DFT results

DFT-PBEsol gives rhombohedral Bi2FeAlO6 [R3, rhombohedral] (+2.25% uniaxial strain along [0001], other dimensions held) (remark: not the ground state) a magnetization M of 0.50 μ_B/atom.
DFT-r2SCAN gives monoclinic MnNiPO5 [C2/c, monoclinic] a magnetization M of 0.25 μ_B/atom.
MS2 gives rhombohedral AgMn4O8 [R-3m, rhombohedral] a magnetization M of 0.85 μ_B/atom.
rev-vdW-DF2 predicts that trigonal VReSe4 [P-3m1, trigonal] (at 0.5 GPa) has a magnetization M of 0.13 μ_B/atom.
DFT-PBEsol gives tetragonal Sr2RuSnO6 [I4/m, tetragonal] (-0.8% uniaxial strain along [001]) a magnetization M of 0.20 μ_B/atom.
PBE+U gives triclinic Li2MnVF10 [P-1, triclinic] a magnetization M of 0.29 μ_B/atom.
vdW-DF2 predicts that cubic La2FeAlO6 [Fm-3m, cubic] (at 2.5 GPa) has a magnetization M of 0.50 μ_B/atom.
LDA+U gives BaLaCo2O6 [P4/mmm] (spins ferromagnetic) (remark: doubtful) a magnetization M of 0.56 μ_B/atom. In experiments on Ba0.5La0.5CoO3 (P4/mmm), the saturation moment per atom is 0.4 μB (5 K, SQUID magnetometry).
DFT-r2SCAN gives trigonal Cs2LiFeF6 [P-3m1, trigonal] (on the lattice of Rb2LiFeF6) a magnetization M of 0.50 μ_B/atom.
SCAN gives Li8VO6 [R-3] (-1% biaxial strain in the (0001) plane) a magnetization M of 0.07 μ_B/atom.
PBE+U predicts that monoclinic Cu3V2MnO6 [C2/m, monoclinic] has a magnetization M of 0.67 μ_B/atom.
DFT-HSE06 predicts that orthorhombic VWO5 [Pmn21, orthorhombic] has a magnetization M of 0.14 μ_B/atom.